Compound	Symmetry	Case	Method	Atomic volume [Å³ per atom]	measured
antiperovskite Mn3GaC	Pm-3m	-	PBE	11.1	volume = 11.83 Å³/atom (diffraction)
tetragonal K3CrF7	No. 127	-	PBE	16.5	-
orthorhombic Ga2AsSb	No. 46	-	PBE	26.9	-
monoclinic Co3Ni	No. 10	uniaxial strain ε = +1.5% along [001]	EAM (force field)	11.3	-
layered perovskite Sr2Nb2O7	No. 36	-1% equibiaxial strain in (100)	r2SCAN	13.7	unstrained Sr2Nb2O7 (Cmc21): volume = 13.58 Å³/atom (diffraction)
Ti2CN	P4/mmm	+1% uniaxial strain along [100]	PET-OMat-S (machine-learned potential)	9.9	-
FePtNi6	P4/mmm	-	PBE	11.7	-
BiSbTe3	C2/m	-	rVV10	35.1	-